Computed values

HSE06+D3 run on ThAl2As2Te2 (space group P-3m1) finished: formation energy from the elements = -0.7 eV/atom
DFT (PBE) run on TiPt3 (space group Pmmn) finished: formation energy from the elements = -0.8 eV/atom
r2SCAN meta-GGA run on Ti6N7 (space group Cmmm) finished: formation energy from the elements = -1.7 eV/atom
r2SCAN meta-GGA run on ZrPd3 (space group Pm-3m) finished: formation energy from the elements = -0.8 eV/atom; vs experiment: ZrPd3 (P63/mmc): formation enthalpy -337.6 kJ/mol (powder, direct synthesis calorimetry)